DFT results

Task: estimate the a learned potential, harmonic, on a structure that the potential relaxed and DFT didn't result for BaNiO3-type BaTiSe3.
Answer: minimum optical mode frequency at Γ from a machine-learning force field (MLFF, imaginary modes negative) -152 1/cm, highest Γ-point phonon frequency without LO-TO splitting (machine-learning potential) 362 1/cm, lowest cell-doubling zone-boundary phonon frequency (MLIP, imaginary modes shown as negative) -152 1/cm, MLIP minimum phonon frequency ω_min (negative if imaginary, otherwise 0) -152 1/cm and maximum phonon frequency (machine-learning potential) 362 1/cm

Task: estimate the a learned potential, harmonic, on a structure that the potential relaxed and DFT didn't result for chalcopyrite AgGaS2.
Answer: minimum optical mode frequency at Γ from a machine-learning force field (MLFF, imaginary modes negative) 34 1/cm, highest Γ-point phonon frequency without LO-TO splitting (machine-learning potential) 375 1/cm, lowest cell-doubling zone-boundary phonon frequency (MLIP, imaginary modes shown as negative) 33 1/cm, MLIP minimum phonon frequency ω_min (negative if imaginary, otherwise 0) 0 1/cm, maximum phonon frequency (machine-learning potential) 411 1/cm and average vibrational frequency calculated with a machine-learned force field 203 1/cm
Measurements on it find a highest zone-centre phonon of 368 cm⁻¹ (a transverse E mode).

Task: estimate the PET-MAD, harmonic (on a structure that the potential relaxed and DFT didn't) result for KGa3O5 [R32].
Answer: minimum optical mode frequency at Γ from a machine-learning force field (MLFF, imaginary modes negative) 107 1/cm, highest Γ-point phonon frequency without LO-TO splitting (machine-learning potential) 777 1/cm, lowest cell-doubling zone-boundary phonon frequency (MLIP, imaginary modes shown as negative) 55 1/cm, MLIP minimum phonon frequency ω_min (negative if imaginary, otherwise 0) 0 1/cm, maximum phonon frequency (machine-learning potential) 798 1/cm and average vibrational frequency calculated with a machine-learned force field 351 1/cm

Task: estimate the a learned potential, harmonic, on a structure that the potential relaxed and DFT didn't result for La5S8I15 [Cm].
Answer: minimum optical mode frequency at Γ from a machine-learning force field (MLFF, imaginary modes negative) 17 1/cm, highest Γ-point phonon frequency without LO-TO splitting (machine-learning potential) 484 1/cm, lowest cell-doubling zone-boundary phonon frequency (MLIP, imaginary modes shown as negative) 5 1/cm, MLIP minimum phonon frequency ω_min (negative if imaginary, otherwise 0) 0 1/cm, maximum phonon frequency (machine-learning potential) 484 1/cm and average vibrational frequency calculated with a machine-learned force field 132 1/cm

Task: estimate the a learned potential, harmonic, on a structure that the potential relaxed and DFT didn't result for tetragonal Ag2BaC4N4 [No. 139].
Answer: minimum optical mode frequency at Γ from a machine-learning force field (MLFF, imaginary modes negative) 44 1/cm, highest Γ-point phonon frequency without LO-TO splitting (machine-learning potential) 2203 1/cm, lowest cell-doubling zone-boundary phonon frequency (MLIP, imaginary modes shown as negative) -36 1/cm, MLIP minimum phonon frequency ω_min (negative if imaginary, otherwise 0) -36 1/cm and maximum phonon frequency (machine-learning potential) 2204 1/cm

Task: estimate the PET-MAD, harmonic (on a structure that the potential relaxed and DFT didn't) result for CaAl2S4 [I-4].
Answer: minimum optical mode frequency at Γ from a machine-learning force field (MLFF, imaginary modes negative) 99 1/cm, highest Γ-point phonon frequency without LO-TO splitting (machine-learning potential) 469 1/cm, lowest cell-doubling zone-boundary phonon frequency (MLIP, imaginary modes shown as negative) -42 1/cm, MLIP minimum phonon frequency ω_min (negative if imaginary, otherwise 0) -48 1/cm and maximum phonon frequency (machine-learning potential) 529 1/cm

Q: What does PET-MAD, harmonic, on a structure that the potential relaxed and DFT didn't give for rhombohedral La3Ag3As4 [No. 166]?
A: The minimum optical mode frequency at Γ from a machine-learning force field (MLFF, imaginary modes negative) is 47 1/cm, the highest Γ-point phonon frequency without LO-TO splitting (machine-learning potential) is 171 1/cm, the lowest cell-doubling zone-boundary phonon frequency (MLIP, imaginary modes shown as negative) is 16 1/cm, the MLIP minimum phonon frequency ω_min (negative if imaginary, otherwise 0) is 0 1/cm, the maximum phonon frequency (machine-learning potential) is 188 1/cm and the average vibrational frequency calculated with a machine-learned force field is 109 1/cm.

Task: estimate the a learned potential, harmonic, on a structure that the potential relaxed and DFT didn't result for Cs2RbHgF5 [Ima2] (element: Rb).
Answer: minimum optical mode frequency at Γ from a machine-learning force field (MLFF, imaginary modes negative) 40 1/cm, highest Γ-point phonon frequency without LO-TO splitting (machine-learning potential) 497 1/cm, lowest cell-doubling zone-boundary phonon frequency (MLIP, imaginary modes shown as negative) -32 1/cm, MLIP minimum phonon frequency ω_min (negative if imaginary, otherwise 0) -32 1/cm and maximum phonon frequency (machine-learning potential) 497 1/cm

Q: What does a learned potential, harmonic, on a structure that the potential relaxed and DFT didn't give for NaBaVO4 [P3m1]?
A: The minimum optical mode frequency at Γ from a machine-learning force field (MLFF, imaginary modes negative) is -118 1/cm, the highest Γ-point phonon frequency without LO-TO splitting (machine-learning potential) is 906 1/cm, the lowest cell-doubling zone-boundary phonon frequency (MLIP, imaginary modes shown as negative) is -118 1/cm, the MLIP minimum phonon frequency ω_min (negative if imaginary, otherwise 0) is -118 1/cm and the maximum phonon frequency (machine-learning potential) is 974 1/cm.

Task: estimate the PET-MAD, harmonic (on a structure that the potential relaxed and DFT didn't) result for orthorhombic RbMgRhI6 [No. 74] (element: Rb).
Answer: minimum optical mode frequency at Γ from a machine-learning force field (MLFF, imaginary modes negative) -23 1/cm, highest Γ-point phonon frequency without LO-TO splitting (machine-learning potential) 226 1/cm, lowest cell-doubling zone-boundary phonon frequency (MLIP, imaginary modes shown as negative) -26 1/cm, MLIP minimum phonon frequency ω_min (negative if imaginary, otherwise 0) -26 1/cm and maximum phonon frequency (machine-learning potential) 230 1/cm

Q: What does a learned potential, harmonic, on a structure that the potential relaxed and DFT didn't give for tetragonal BaCuVSe4 [No. 82] (element: Ba)?
A: The minimum optical mode frequency at Γ from a machine-learning force field (MLFF, imaginary modes negative) is 31 1/cm, the highest Γ-point phonon frequency without LO-TO splitting (machine-learning potential) is 375 1/cm, the lowest cell-doubling zone-boundary phonon frequency (MLIP, imaginary modes shown as negative) is 19 1/cm, the MLIP minimum phonon frequency ω_min (negative if imaginary, otherwise 0) is 0 1/cm, the maximum phonon frequency (machine-learning potential) is 388 1/cm and the average vibrational frequency calculated with a machine-learned force field is 151 1/cm.

Q: What does PET-OMat, harmonic (on a structure that the potential relaxed and DFT didn't) give for monoclinic CsFeCrF7 [No. 4]?
A: The minimum optical mode frequency at Γ from a machine-learning force field (MLFF, imaginary modes negative) is 27 1/cm, the highest Γ-point phonon frequency without LO-TO splitting (machine-learning potential) is 599 1/cm, the lowest cell-doubling zone-boundary phonon frequency (MLIP, imaginary modes shown as negative) is 22 1/cm, the MLIP minimum phonon frequency ω_min (negative if imaginary, otherwise 0) is 0 1/cm, the maximum phonon frequency (machine-learning potential) is 630 1/cm and the average vibrational frequency calculated with a machine-learned force field is 256 1/cm.

Q: What does a learned potential, harmonic, on a structure that the potential relaxed and DFT didn't give for monoclinic Mg3B5H21 [No. 9]?
A: The minimum optical mode frequency at Γ from a machine-learning force field (MLFF, imaginary modes negative) is 34 1/cm, the highest Γ-point phonon frequency without LO-TO splitting (machine-learning potential) is 2499 1/cm, the lowest cell-doubling zone-boundary phonon frequency (MLIP, imaginary modes shown as negative) is 19 1/cm, the MLIP minimum phonon frequency ω_min (negative if imaginary, otherwise 0) is 0 1/cm, the maximum phonon frequency (machine-learning potential) is 2501 1/cm and the average vibrational frequency calculated with a machine-learned force field is 1094 1/cm.

Task: estimate the PET-MAD, harmonic (on a structure that the potential relaxed and DFT didn't) result for monoclinic TlLaOSe [No. 11].
Answer: minimum optical mode frequency at Γ from a machine-learning force field (MLFF, imaginary modes negative) 17 1/cm, highest Γ-point phonon frequency without LO-TO splitting (machine-learning potential) 484 1/cm, lowest cell-doubling zone-boundary phonon frequency (MLIP, imaginary modes shown as negative) -14 1/cm, MLIP minimum phonon frequency ω_min (negative if imaginary, otherwise 0) -14 1/cm and maximum phonon frequency (machine-learning potential) 546 1/cm

Task: estimate the a learned potential, harmonic, on a structure that the potential relaxed and DFT didn't result for rhombohedral Rb3CuC4 [No. 166].
Answer: minimum optical mode frequency at Γ from a machine-learning force field (MLFF, imaginary modes negative) 63 1/cm, highest Γ-point phonon frequency without LO-TO splitting (machine-learning potential) 1901 1/cm, lowest cell-doubling zone-boundary phonon frequency (MLIP, imaginary modes shown as negative) 15 1/cm, MLIP minimum phonon frequency ω_min (negative if imaginary, otherwise 0) 0 1/cm, maximum phonon frequency (machine-learning potential) 1902 1/cm and average vibrational frequency calculated with a machine-learned force field 316 1/cm

Q: What does PET-OMat, harmonic (on a structure that the potential relaxed and DFT didn't) give for triclinic AgGd3O6 [No. 2]?
A: The minimum optical mode frequency at Γ from a machine-learning force field (MLFF, imaginary modes negative) is 74 1/cm, the highest Γ-point phonon frequency without LO-TO splitting (machine-learning potential) is 569 1/cm, the lowest cell-doubling zone-boundary phonon frequency (MLIP, imaginary modes shown as negative) is 30 1/cm, the MLIP minimum phonon frequency ω_min (negative if imaginary, otherwise 0) is 0 1/cm, the maximum phonon frequency (machine-learning potential) is 595 1/cm and the average vibrational frequency calculated with a machine-learned force field is 280 1/cm.